DFT results

Task: estimate the a model fitted to full electron-phonon transport (PBEsol, on bands fitted to HSE06's, with spin-orbit coupling) result for RhSbS (space group P2$_1$3) (remark: not converged).
Answer: best power factor with holes, as a mean over directions, by a model fitted to full matrix elements 49 μW/(cm K²)

Task: estimate the Meep, on r2SCAN result for Mg$_2$PtGa (space group P6$_3$/mmc).
Answer: contrast of the mask's dense lines 95.0 % and mask's difference in best focus between two pitches 11.2 nm

Q: What does hybrid DFT (HSE06) give for tetragonal lead praseodymium selenide (PbPr2Se4) (space group #122) (remark: 4f levels left out)?
A: The theoretical least direct gap is 2.41 eV and the theoretical band gap with spin-orbit coupling is 2.06 eV.

Q: What does DFT (r2SCAN) give for the (100) surface of BaIn2Al2 (space group I4/mmm)?
A: The work function is 3.62 eV.

Task: estimate the DFT (r2SCAN) result for Li$_2$Zn$_3$F$_8$ (space group C2/m).
Answer: shear modulus 22 GPa and Young's modulus 58 GPa

Q: What does DFT-PBEsol give for Nb$_2$BC (space group Cmcm)?
A: The resistivity at 300 K of a square wire 8 nm wide is 33.8 μΩ cm.

Task: estimate the hybrid DFT (HSE06) result for Ba$_3$AlP$_3$ (space group Cmce).
Answer: theoretical band gap 1.32 eV

Q: What does Meep, on PBEsol give for Tm$_3$Ru$_2$Ge$_3$ (space group Cmcm) (gap: HSE06, wavelength: 365, period: 100, width: 30, height: 150)?
A: The wire-grid extinction ratio at 365 nm is 29.5 dB and the wire-grid transmittance at 365 nm is 65 %.

Q: What does DFT (r2SCAN) give for the (110) surface of Na3Cd2Cl7 (space group Cmc21) (remark: perhaps lowered by a distortion)?
A: The surface energy is 0.28 J/m2.

Q: What does r2SCAN+rVV10, with PBEsol+U's ε∞ give for Tl$_2$MnSnTe$_4$ (space group I-42m)?
A: The static dielectric constant is 30.8.

Q: What does a fit to the RPA's screening (on r2SCAN's bands) give for GeSiS$_3$ (space group P2$_1$/c)?
A: The inverse range of the screening is 1.22 Å⁻¹.

Task: estimate the r2SCAN, for the best-conducting or the mean polarisation result for Mg4Au2In5 (space group P2/m).
Answer: energy of the lowest plasmon for the best-conducting or the mean polarisation 10.95 eV

Task: estimate the hybrid DFT (HSE06) result for Ca$_2$HgO$_3$ (space group R-3m).
Answer: theoretical band gap 3.59 eV

Q: What does DFT (r2SCAN) give for the ZnSc$_2$S$_4$ thiospinel (100) surface?
A: The surface energy is 0.60 J/m2.

Q: What does PBEsol, with HSE06's band energies give for Ga$_2$S$_3$ (space group Imm2)?
A: The acoustic phonons' share of the electrons' resistance, to the nearest 5% is 10 %, the momentum relaxation time of electrons is 31 fs, the electron mobility from full matrix elements, along the best axis is 210 cm²/(V s), the size of the Seebeck coefficient with 10¹⁸ electrons per cm³, by that model is 290 μV/K, the electrons' density-of-states mass on HSE06's bands is 0.27 mₑ and the weighted electron mobility, the mobility times the density-of-states mass to the power 3/2 is 27 cm²/(V s).

Q: What does r2SCAN, Reuss's bound at 300 K give for β-Cu$_2$V$_2$O$_7$ (space group C2/c)?
A: The Reuss bulk modulus at 300 K by r2SCAN is 66.0 GPa.
When Cu2V2O7 (C2/c) is measured, the bulk modulus is 53.9 GPa (single crystal, single-crystal X-ray diffraction in helium).

Task: estimate the DFT (r2SCAN) result for half-Heusler HfPdSn.
Answer: formation energy -0.77 eV/atom

Q: What does DFT (r2SCAN) give for TbZnAl (space group P6$_3$/mmc) (remark: 4f moments left out)?
A: The magnetic moment is 0.00 μB/atom.

Task: estimate the r2SCAN with independent particles and r2SCAN's gap, where absorption reaches 1 per μm result for SrCaYBiO$_6$ (space group P-1) (gap: own, wavelength: 589, thickness: 500) (remark: by direct transitions alone, 0.40 eV above the indirect gap).
Answer: photon energy at which absorption reaches 1 per μm 3.15 eV

Task: estimate the r2SCAN+rVV10 result for Ti$_3$Sn (space group Cmcm).
Answer: density 6.10 g/cm³, energy above competing phases 11 meV/atom, cohesive energy 4.91 eV/atom and states at Fermi level 0.68 per eV per atom
When Ti3Sn (P63/mmc) is measured, the density is 6 g/cm³.

Q: What does r2SCAN+rVV10 give for Ag$_2$CdSnTe$_3$Se (space group Cm)?
A: The lattice thermal conductivity along a at 300 K by the Boltzmann equation in r2SCAN is 0.80 W/(m K), the lattice thermal conductivity along b at 300 K by the Boltzmann equation in r2SCAN is 0.78 W/(m K), the lattice thermal conductivity along c at 300 K by the Boltzmann equation in r2SCAN is 0.66 W/(m K), the free path beyond which half of the heat is carried at 300 K by the Boltzmann equation in r2SCAN is 15.0 nm, the mean lattice thermal conductivity with one isotope of each element at 300 K by the Boltzmann equation in r2SCAN is 0.74 W/(m K) and the share of the heat-carrying phonons' scattering that is by four-phonon collisions in r2SCAN with dispersion forces at 300 K is 33.4 %.

Task: estimate the DFT (r2SCAN) result for NiCrO$_4$ (space group Cmcm).
Answer: formation energy -1.66 eV/atom

Task: estimate the DFT (r2SCAN) result for SnV$_4$O$_{12}$ (space group P-1).
Answer: density 3.72 g/cm³, energy above competing phases 38 meV/atom and cohesive energy 5.63 eV/atom

Q: What does HSE06, with r2SCAN's spin-orbit correction give for Nb$_3$SBr$_6$Cl (space group P3m1)?
A: The theoretical band gap in the photodiode is 1.61 eV.

Task: estimate the phonons at Γ and the response to a field (r2SCAN) result for Cu2InGaS4 (space group I-42m).
Answer: static permittivity, as AMSET was given it 10.7 and polar phonon's effective energy 34 meV

Task: estimate the rev-vdW-DF2 result for ScAl$_2$CON (space group R-3m).
Answer: formation energy -1.74 eV/atom

Q: What does r2SCAN, from the Fermi surface give for IrCu$_3$ (space group Pnma)?
A: The mean plasma frequency is 3.48 eV.

Task: estimate the DFT (r2SCAN) result for TaGa$_2$ (space group Pnma).
Answer: resistivity times mean free path 23.3 10⁻¹⁶ Ω m², resistivity times mean free path, along the best axis 21.5 10⁻¹⁶ Ω m², resistivity times mean free path, along the worst axis 27.9 10⁻¹⁶ Ω m² and spin polarisation of the current, negative for the minority spin 0.00 %

Task: estimate the r2SCAN+U result for CaFe$_3$Ti$_4$O$_{12}$ (space group Im-3).
Answer: density 4.69 g/cm³ and energy above competing phases 29 meV/atom

Q: What does DFT (r2SCAN) give for the (111) surface of Pr3In2Sn3 (space group Cmcm)?
A: The surface energy is 0.85 J/m2.

Q: What does r2SCAN+rVV10 give for the Hg$_5$Pb (110) surface (space group Pmmn)?
A: The work function is 4.31 eV.

Q: What does r2SCAN+rVV10 give for the YAs$_3$S$_6$ (14-50) surface (space group R-3) (remark: perhaps lowered by a distortion)?
A: The surface energy is 0.16 J/m2.